Boltzmann equation in r2SCAN+rVV10 run on As7 Cs2 Tl1 (P2₁2₁2₁), temperature: 300 finished: mean lattice thermal conductivity at 300 K by the Boltzmann equation in r2SCAN = 0.20 W/(m K), lattice thermal conductivity in its worst direction at 300 K by the Boltzmann equation in r2SCAN = 0.17 W/(m K), ratio of the best direction's lattice thermal conductivity to the worst's at 300 K by the Boltzmann equation in r2SCAN = 1.29, mean width of the phonons, as a share of their frequency, in r2SCAN with dispersion forces at 300 K = 5.6 %, share of the lattice thermal conductivity that is tunnelling between modes in r2SCAN with dispersion forces at 300 K = 51 %
Boltzmann equation in r2SCAN run on MnGeO4 (P21/c), temperature: 300, grain: 20 (remark: without scattering by spins) finished: mean lattice thermal conductivity at 300 K by the Boltzmann equation in r2SCAN = 37.07 W/(m K), lattice thermal conductivity in its worst direction at 300 K by the Boltzmann equation in r2SCAN = 31.83 W/(m K), ratio of the best direction's lattice thermal conductivity to the worst's at 300 K by the Boltzmann equation in r2SCAN = 1.48, mean lattice thermal conductivity in r2SCAN at 300 K in grains of 20 nm = 10.6 W/(m K)
Boltzmann equation in r2SCAN run on chalcopyrite CdGeAs2 (I-42d), temperature: 300 finished: mean lattice thermal conductivity at 300 K by the Boltzmann equation in r2SCAN = 7.30 W/(m K), lattice thermal conductivity in its worst direction at 300 K by the Boltzmann equation in r2SCAN = 7.27 W/(m K), ratio of the best direction's lattice thermal conductivity to the worst's at 300 K by the Boltzmann equation in r2SCAN = 1.01, mean width of the phonons, as a share of their frequency, in r2SCAN at 300 K = 1.3 %, share of the lattice thermal conductivity that is tunnelling between modes at 300 K by the Boltzmann equation in r2SCAN = 1.64 %; vs lab value: thermal conductivity = 4.8 W/(m K)
Boltzmann equation in r2SCAN run on As1 Cs1 Si1 Te1 (P6₃mc), temperature: 300 finished: mean lattice thermal conductivity at 300 K by the Boltzmann equation in r2SCAN = 0.84 W/(m K), lattice thermal conductivity in its worst direction at 300 K by the Boltzmann equation in r2SCAN = 0.34 W/(m K), ratio of the best direction's lattice thermal conductivity to the worst's at 300 K by the Boltzmann equation in r2SCAN = 5.38, mean width of the phonons, as a share of their frequency, in r2SCAN at 300 K = 2.9 %, share of the lattice thermal conductivity that is tunnelling between modes in r2SCAN at 300 K = 12 %
Boltzmann equation in r2SCAN run on La2 O7 Pt2 (Fd3̄m), temperature: 300 finished: mean lattice thermal conductivity at 300 K by the Boltzmann equation in r2SCAN = 13.04 W/(m K), lattice thermal conductivity in its worst direction at 300 K by the Boltzmann equation in r2SCAN = 13.04 W/(m K), ratio of the best direction's lattice thermal conductivity to the worst's at 300 K by the Boltzmann equation in r2SCAN = 1.00, mean width of the phonons, as a share of their frequency, at 300 K by the Boltzmann equation in r2SCAN = 1.59 %, share of the lattice thermal conductivity that is tunnelling between modes at 300 K by the Boltzmann equation in r2SCAN = 3.29 %
Boltzmann equation in r2SCAN+rVV10 run on Ga9 Li2 Na1 P12 Sn3 (P3m1), temperature: 300 finished: mean lattice thermal conductivity at 300 K by the Boltzmann equation in r2SCAN = 11.08 W/(m K), mean width of the phonons, as a share of their frequency, in r2SCAN with dispersion forces at 300 K = 1.3 %, share of the lattice thermal conductivity that is tunnelling between modes at 300 K by the Boltzmann equation in r2SCAN = 1.50 %
Boltzmann equation in r2SCAN+rVV10 run on digallium pentatelluride (I4/m), temperature: 300 finished: mean lattice thermal conductivity at 300 K by the Boltzmann equation in r2SCAN = 3.10 W/(m K), lattice thermal conductivity in its worst direction at 300 K by the Boltzmann equation in r2SCAN = 2.53 W/(m K), ratio of the best direction's lattice thermal conductivity to the worst's at 300 K by the Boltzmann equation in r2SCAN = 1.67, mean width of the phonons, as a share of their frequency, at 300 K by the Boltzmann equation in r2SCAN = 1.16 %, share of the lattice thermal conductivity that is tunnelling between modes at 300 K by the Boltzmann equation in r2SCAN = 1.55 %
Boltzmann equation in r2SCAN run on Cu2GeO3 (C2/m), temperature: 300 finished: mean lattice thermal conductivity at 300 K by the Boltzmann equation in r2SCAN = 11.15 W/(m K), lattice thermal conductivity in r2SCAN at 300 K in the worst direction = 5.40 W/(m K), ratio of the lattice thermal conductivity in r2SCAN at 300 K in the best direction to that in the worst = 3, mean width of the phonons, as a share of their frequency, in r2SCAN at 300 K = 1.8 %, share of the lattice thermal conductivity that is tunnelling between modes at 300 K by the Boltzmann equation in r2SCAN = 2.23 %
Boltzmann equation in r2SCAN run on Ga1 N6 P3 (P1), temperature: 300 finished: mean lattice thermal conductivity at 300 K by the Boltzmann equation in r2SCAN = 48.48 W/(m K), lattice thermal conductivity in r2SCAN at 300 K in the worst direction = 43.7 W/(m K), ratio of the best direction's lattice thermal conductivity to the worst's at 300 K by the Boltzmann equation in r2SCAN = 1.22, mean width of the phonons, as a share of their frequency, at 300 K by the Boltzmann equation in r2SCAN = 0.52 %, share of the lattice thermal conductivity that is tunnelling between modes at 300 K by the Boltzmann equation in r2SCAN = 0.19 %
Boltzmann equation in r2SCAN+rVV10 run on CsKIn2Sb8 (P2), temperature: 300 finished: mean lattice thermal conductivity at 300 K by the Boltzmann equation in r2SCAN = 0.50 W/(m K), lattice thermal conductivity in its worst direction at 300 K by the Boltzmann equation in r2SCAN = 0.22 W/(m K), ratio of the best direction's lattice thermal conductivity to the worst's at 300 K by the Boltzmann equation in r2SCAN = 3.60, mean width of the phonons, as a share of their frequency, at 300 K by the Boltzmann equation in r2SCAN = 5.00 %, share of the lattice thermal conductivity that is tunnelling between modes at 300 K by the Boltzmann equation in r2SCAN = 15.00 %
Boltzmann equation in r2SCAN+rVV10 run on CsGaSe2-mC64 (C2/c), temperature: 300 finished: mean lattice thermal conductivity at 300 K by the Boltzmann equation in r2SCAN = 0.86 W/(m K), lattice thermal conductivity in its worst direction at 300 K by the Boltzmann equation in r2SCAN = 0.42 W/(m K), ratio of the best direction's lattice thermal conductivity to the worst's at 300 K by the Boltzmann equation in r2SCAN = 2.57, mean width of the phonons, as a share of their frequency, in r2SCAN with dispersion forces at 300 K = 2.2 %, share of the lattice thermal conductivity that is tunnelling between modes in r2SCAN with dispersion forces at 300 K = 18 %
Boltzmann equation in r2SCAN+rVV10 run on Te7S2 (C2), temperature: 300 finished: mean lattice thermal conductivity at 300 K by the Boltzmann equation in r2SCAN = 1.10 W/(m K), lattice thermal conductivity in its worst direction at 300 K by the Boltzmann equation in r2SCAN = 0.82 W/(m K), ratio of the best direction's lattice thermal conductivity to the worst's at 300 K by the Boltzmann equation in r2SCAN = 1.80, mean width of the phonons, as a share of their frequency, at 300 K by the Boltzmann equation in r2SCAN = 2.47 %, share of the lattice thermal conductivity that is tunnelling between modes at 300 K by the Boltzmann equation in r2SCAN = 7.59 %
Boltzmann equation in r2SCAN run on magnesium ditantalate (P4₂/mnm), temperature: 300, grain: 20 finished: mean lattice thermal conductivity at 300 K by the Boltzmann equation in r2SCAN = 6.32 W/(m K), lattice thermal conductivity in its worst direction at 300 K by the Boltzmann equation in r2SCAN = 5.63 W/(m K), ratio of the best direction's lattice thermal conductivity to the worst's at 300 K by the Boltzmann equation in r2SCAN = 1.18, mean width of the phonons, as a share of their frequency, at 300 K by the Boltzmann equation in r2SCAN = 3.20 %, share of the lattice thermal conductivity that is tunnelling between modes at 300 K by the Boltzmann equation in r2SCAN = 8.57 %, mean lattice thermal conductivity in r2SCAN at 300 K in grains of 20 nm = 3.2 W/(m K)
Boltzmann equation in r2SCAN run on Ca1 O2 V1 (R3̄m), temperature: 300 (remark: without scattering by spins) finished: mean lattice thermal conductivity at 300 K by the Boltzmann equation in r2SCAN = 30.49 W/(m K), lattice thermal conductivity in its worst direction at 300 K by the Boltzmann equation in r2SCAN = 27.93 W/(m K), ratio of the best direction's lattice thermal conductivity to the worst's at 300 K by the Boltzmann equation in r2SCAN = 1.14
Boltzmann equation in r2SCAN+rVV10 run on Sb4 Se1 Te2 (R3̄m), temperature: 300 (remark: without scattering by electrons; metallic, and in good metals electrons carry most of the heat; the lattice part leaves out scattering by electrons, so may be too high) finished: mean lattice thermal conductivity at 300 K by the Boltzmann equation in r2SCAN = 1.63 W/(m K), lattice thermal conductivity in its worst direction at 300 K by the Boltzmann equation in r2SCAN = 0.40 W/(m K), ratio of the lattice thermal conductivity in r2SCAN with dispersion forces at 300 K in the best direction to that in the worst = 5.5
Boltzmann equation in r2SCAN run on Bi1 I1 La4 O4 (C2/m), temperature: 300 finished: mean lattice thermal conductivity at 300 K by the Boltzmann equation in r2SCAN = 2.97 W/(m K), lattice thermal conductivity in its worst direction at 300 K by the Boltzmann equation in r2SCAN = 1.70 W/(m K), ratio of the best direction's lattice thermal conductivity to the worst's at 300 K by the Boltzmann equation in r2SCAN = 2.46, mean width of the phonons, as a share of their frequency, at 300 K by the Boltzmann equation in r2SCAN = 2.10 %, share of the lattice thermal conductivity that is tunnelling between modes at 300 K by the Boltzmann equation in r2SCAN = 6.00 %
Boltzmann equation in r2SCAN run on HfSiO4 (I41/amd), temperature: 300 finished: mean lattice thermal conductivity at 300 K by the Boltzmann equation in r2SCAN = 20.27 W/(m K), lattice thermal conductivity in r2SCAN at 300 K in the worst direction = 19.3 W/(m K), ratio of the best direction's lattice thermal conductivity to the worst's at 300 K by the Boltzmann equation in r2SCAN = 1.15, mean width of the phonons, as a share of their frequency, at 300 K by the Boltzmann equation in r2SCAN = 1.00 %, share of the lattice thermal conductivity that is tunnelling between modes at 300 K by the Boltzmann equation in r2SCAN = 1.60 %; vs lab value: thermal conductivity = 13.3 W/(m K) (polycrystal, 97.6% dense, 303 K, laser flash and hot disk)
Boltzmann equation in r2SCAN run on Ba6 O8 Th1 (Fm3̄m), temperature: 300 finished: mean lattice thermal conductivity at 300 K by the Boltzmann equation in r2SCAN = 1.61 W/(m K), lattice thermal conductivity in its worst direction at 300 K by the Boltzmann equation in r2SCAN = 1.61 W/(m K), ratio of the best direction's lattice thermal conductivity to the worst's at 300 K by the Boltzmann equation in r2SCAN = 1.00, mean width of the phonons, as a share of their frequency, in r2SCAN at 300 K = 7.9 %, share of the lattice thermal conductivity that is tunnelling between modes in r2SCAN at 300 K = 24 %
Boltzmann equation in r2SCAN run on Pb2Hf7O16 (R-3), temperature: 300 finished: mean lattice thermal conductivity at 300 K by the Boltzmann equation in r2SCAN = 2.32 W/(m K), lattice thermal conductivity in its worst direction at 300 K by the Boltzmann equation in r2SCAN = 2.24 W/(m K), ratio of the best direction's lattice thermal conductivity to the worst's at 300 K by the Boltzmann equation in r2SCAN = 1.11, mean width of the phonons, as a share of their frequency, in r2SCAN at 300 K = 3.7 %, share of the lattice thermal conductivity that is tunnelling between modes at 300 K by the Boltzmann equation in r2SCAN = 28.84 %
Boltzmann equation in r2SCAN+rVV10 run on rhenium selenide sulfide (P1̄), temperature: 300 finished: mean lattice thermal conductivity at 300 K by the Boltzmann equation in r2SCAN = 28.49 W/(m K), lattice thermal conductivity in its worst direction at 300 K by the Boltzmann equation in r2SCAN = 1.29 W/(m K), ratio of the lattice thermal conductivity in r2SCAN with dispersion forces at 300 K in the best direction to that in the worst = 36.1, mean width of the phonons, as a share of their frequency, in r2SCAN with dispersion forces at 300 K = 0.3 %, share of the lattice thermal conductivity that is tunnelling between modes at 300 K by the Boltzmann equation in r2SCAN = 0.00 %
Boltzmann equation in r2SCAN+rVV10 run on Be3 Se4 Zn1 (P4̄m2), temperature: 300 finished: mean lattice thermal conductivity at 300 K by the Boltzmann equation in r2SCAN = 26.76 W/(m K), lattice thermal conductivity in r2SCAN with dispersion forces at 300 K in the worst direction = 17.1 W/(m K), ratio of the best direction's lattice thermal conductivity to the worst's at 300 K by the Boltzmann equation in r2SCAN = 1.85, mean width of the phonons, as a share of their frequency, at 300 K by the Boltzmann equation in r2SCAN = 0.44 %, share of the lattice thermal conductivity that is tunnelling between modes at 300 K by the Boltzmann equation in r2SCAN = 0.26 %
Boltzmann equation in r2SCAN run on As1 Pt1 Sb1 (P2₁3), temperature: 300 finished: mean lattice thermal conductivity at 300 K by the Boltzmann equation in r2SCAN = 17.99 W/(m K), lattice thermal conductivity in its worst direction at 300 K by the Boltzmann equation in r2SCAN = 17.99 W/(m K), ratio of the best direction's lattice thermal conductivity to the worst's at 300 K by the Boltzmann equation in r2SCAN = 1.00, mean width of the phonons, as a share of their frequency, at 300 K by the Boltzmann equation in r2SCAN = 0.29 %, share of the lattice thermal conductivity that is tunnelling between modes at 300 K by the Boltzmann equation in r2SCAN = 0.31 %
Boltzmann equation in r2SCAN run on Ag6 Ge4 P12 S1 Si6 (I4̄3m), temperature: 300 finished: mean lattice thermal conductivity at 300 K by the Boltzmann equation in r2SCAN = 0.51 W/(m K), lattice thermal conductivity in its worst direction at 300 K by the Boltzmann equation in r2SCAN = 0.51 W/(m K), ratio of the best direction's lattice thermal conductivity to the worst's at 300 K by the Boltzmann equation in r2SCAN = 1.00, mean width of the phonons, as a share of their frequency, at 300 K by the Boltzmann equation in r2SCAN = 6.70 %, share of the lattice thermal conductivity that is tunnelling between modes at 300 K by the Boltzmann equation in r2SCAN = 44.51 %
Boltzmann equation in r2SCAN run on K2 O6 Pb1 U1 (Fm3̄m), temperature: 300 finished: mean lattice thermal conductivity at 300 K by the Boltzmann equation in r2SCAN = 4.12 W/(m K), lattice thermal conductivity in its worst direction at 300 K by the Boltzmann equation in r2SCAN = 4.12 W/(m K), ratio of the best direction's lattice thermal conductivity to the worst's at 300 K by the Boltzmann equation in r2SCAN = 1.00, mean width of the phonons, as a share of their frequency, at 300 K by the Boltzmann equation in r2SCAN = 4.82 %, share of the lattice thermal conductivity that is tunnelling between modes at 300 K by the Boltzmann equation in r2SCAN = 12.26 %